First-principles data

## Ge1 Si3 in No. 9
DFT-PBEsol results
density of states within about 0.2 eV of the Fermi energy: 0.150 states/eV per atom

## Co1 In2 in No. 140
DFT-HSE06 results
remark: doubtful
density of states within about 0.2 eV of the Fermi energy: 0.439 states/eV per atom

## C1 Mo2 N1 Ta2 in No. 6
BLYP results
density of states within about 0.2 eV of the Fermi energy: 0.451 states/eV per atom

## Bi1 Pb2 Sr1 in No. 123, (110) biaxial strain, ε_∥ = +1.6%, ε_⊥ = 0
vdW-DF-C09 results
remark: doubtful
density of states within about 0.2 eV of the Fermi energy: 0.570 states/eV per atom

## Sc2PbSb in R-3m
DFT (LDA) results
density of states within about 0.2 eV of the Fermi energy: 0.411 states/eV per atom
average electron speed at the Fermi level: 5.463 10⁵ m/s

## ZrNbCSn in P-3m1
DFT-r2SCAN results
density of states within about 0.2 eV of the Fermi energy: 0.385 states/eV per atom

## Tl2MoCl6 in Fm-3m
DFT-r2SCAN results
density of states within about 0.2 eV of the Fermi energy: 0.628 states/eV per atom
spin polarization P close to the Fermi level: 100 %
maximum spin magnetic moment on a single atom: 1.748 μB

## Co2 Cs1 P2 in No. 139, under uniaxial strain of -0.8% in the [001] direction
GAM results
density of states within about 0.2 eV of the Fermi energy: 0.657 states/eV per atom
strain energy per atom: 0.299 meV per atom
uniaxial tensile stress (negative in compression): -0.562 GPa

## Nb1 Pd5 Zn1 in No. 123
DFT (LDA) results
density of states within about 0.2 eV of the Fermi energy: 0.203 states/eV per atom

## Pb1 Rh5 in No. 155
DFT-PBEsol results
density of states within about 0.2 eV of the Fermi energy: 1.678 states/eV per atom
polycrystalline shear modulus in the Voigt-Reuss-Hill approximation: 65.74 GPa
Hill Young's modulus E_H: 180.4 GPa
C11: 337.1 GPa
C12: 183.9 GPa
C13: 173.9 GPa

## Al4 La2 Mg1 Zn3 in No. 115
DFT-PBEsol results
density of states within about 0.2 eV of the Fermi energy: 0.305 states/eV per atom
polycrystalline shear modulus in the Voigt-Reuss-Hill approximation: 49.41 GPa
Hill Young's modulus E_H: 120.7 GPa
C11: 129.4 GPa
C12: 32.43 GPa
C13: 52.58 GPa

## B3N2As in P3m1
HISS results
density of states within about 0.2 eV of the Fermi energy: 0.032 states/eV per atom

## Cu3Au-type Ni3In, under uniaxial strain of -2.4% in the [001] direction
r2SCAN+rVV10 results
density of states within about 0.2 eV of the Fermi energy: 0.694 states/eV per atom
average electron speed at the Fermi level: 2.922 10⁵ m/s
spin polarization P close to the Fermi level: -63.70 %
maximum spin magnetic moment on a single atom: 0.373 μB

## Ir1 Pt1 in No. 129
WC results
density of states within about 0.2 eV of the Fermi energy: 1.145 states/eV per atom
average electron speed at the Fermi level: 4.439 10⁵ m/s

## Cd1 Si1 Y1 in No. 189, lattice fixed to that of YAgSi
LDA (VWN) results
density of states within about 0.2 eV of the Fermi energy: 0.708 states/eV per atom

## S2 Sc3 Se2 in No. 12, (001) plane strained biaxially by +3%
HISS+SOC results
density of states within about 0.2 eV of the Fermi energy: 0.231 states/eV per atom
strain energy per atom: 17.86 meV per atom
average in-plane stress (tensile positive): 4.256 GPa

## Hf1 Pd1 Ti1 in No. 129
HISS+SOC results
density of states within about 0.2 eV of the Fermi energy: 0.514 states/eV per atom

## Mn3 Pt1 in No. 221, (110) plane strained biaxially by +3%
PBEsol+SOC results
remark: doubtful
density of states within about 0.2 eV of the Fermi energy: 1.322 states/eV per atom
maximum spin magnetic moment on a single atom: 0.760 μB
largest orbital moment magnitude on any atom: 0.037 μB
experiment: Mn3 Pt1 (Pm-3m): ordered moment 3 μB (for Mn, give or take 0.3, at 77 K, by neutron diffraction, on a powder)

## Ga2 La1 Ti2 in No. 139, lattice fixed to that of LaSc2Ga2
DFT-HSE06 results
density of states within about 0.2 eV of the Fermi energy: 0.697 states/eV per atom
spin polarization P close to the Fermi level: 8.02 %
maximum spin magnetic moment on a single atom: 1.189 μB

## Mo1 Nb1 Ta1 W1 in No. 139
DFT (LDA) results
density of states within about 0.2 eV of the Fermi energy: 0.632 states/eV per atom

## Ag1 Al2 Pd1 in No. 123
DFT-r2SCAN results
density of states within about 0.2 eV of the Fermi energy: 0.203 states/eV per atom
average electron speed at the Fermi level: 12.15 10⁵ m/s
orientationally averaged unscreened plasma frequency: 7.360 eV
ab-plane unscreened plasma frequency: 7.417 eV
Drude plasma energy ħω_p along the c axis: 7.245 eV
ρ × λ (directional average): 11.56 10⁻¹⁶ Ω m²

## Cr1 F6 Ta1 in No. 225
DFT-r2SCAN results
remark: doubtful: two programs disagree under PBEsol
density of states within about 0.2 eV of the Fermi energy: 1.201 states/eV per atom
spin polarization P close to the Fermi level: 99.84 %

## O1 Ta1 in No. 129
DFT (LDA) results
density of states within about 0.2 eV of the Fermi energy: 0.585 states/eV per atom
average electron speed at the Fermi level: 4.380 10⁵ m/s

## Co1 In2 Sc3 in No. 123
DFT-PBEsol results
density of states within about 0.2 eV of the Fermi energy: 0.529 states/eV per atom
spin polarization P close to the Fermi level: -2.58 %
polycrystalline shear modulus in the Voigt-Reuss-Hill approximation: 39.57 GPa
Hill Young's modulus E_H: 102.9 GPa
C11: 137.1 GPa
C12: 40.79 GPa

## AlGa3N2Sb2 in P3m1
DFT (LDA) results
density of states within about 0.2 eV of the Fermi energy: 0.345 states/eV per atom

## C1 Mo2 in No. 164
LAK results
density of states within about 0.2 eV of the Fermi energy: 0.463 states/eV per atom
average electron speed at the Fermi level: 6.548 10⁵ m/s

## Li1 S2 Sm1 in No. 166, [0001], [11-20] shear strain component = +2.25%
DFT-PBEsol results
density of states within about 0.2 eV of the Fermi energy: 2.211 states/eV per atom
average electron speed at the Fermi level: 0.549 10⁵ m/s
spin polarization P close to the Fermi level: 100 %
maximum spin magnetic moment on a single atom: 5.213 μB
strain energy per atom: 0.669 meV per atom
shear component of the stress tensor: 0.471 GPa

## SrIrZn2 in R3m, -4.5% biaxial strain in the (0001) plane
HSE12s results
density of states within about 0.2 eV of the Fermi energy: 0.287 states/eV per atom
average electron speed at the Fermi level: 5.446 10⁵ m/s
strain energy per atom: 62.53 meV per atom
average in-plane stress (tensile positive): -9.722 GPa

## Co2Zn2Ge in P-3m1, -1.6% uniaxial strain along [11-20]
DFT-PBEsol results
density of states within about 0.2 eV of the Fermi energy: 0.618 states/eV per atom
strain energy per atom: 1.832 meV per atom
uniaxial tensile stress (negative in compression): -2.697 GPa

## Co2 Ga1 Zn1 in No. 225
MS2 results
density of states within about 0.2 eV of the Fermi energy: 0.383 states/eV per atom
average electron speed at the Fermi level: 5.428 10⁵ m/s

## Ga2 Mg6 N1 in No. 225
HSEsol+SOC results
density of states within about 0.2 eV of the Fermi energy: 0.379 states/eV per atom

## C1 N1 Si2 Ti4 in No. 164
DFT-HSE06 results
density of states within about 0.2 eV of the Fermi energy: 0.284 states/eV per atom
polycrystalline shear modulus in the Voigt-Reuss-Hill approximation: 135.3 GPa
Hill Young's modulus E_H: 329.2 GPa
C11: 337.2 GPa
C12: 102.8 GPa
C13: 119.1 GPa